Formula  Symmetry  Case  Method  Volume [Å³ per atom]  measured
face-centered cubic palladium  -  +2.4% uniaxial strain along [110]  AM05  14.6  unstrained Pd (Fm-3m): volume 14.71 Å³/atom (diffraction)
Ti₂MoSn  Cmcm, #63  -  GGA-PBEsol  16.7  -
Cd₃Zn₂S₄Se  R3m, #160  -  GGA-PBEsol  23.0  -
V₂NiSi₂  Immm, #71  -  SevenNet-0 (machine-learned potential)  12.7  -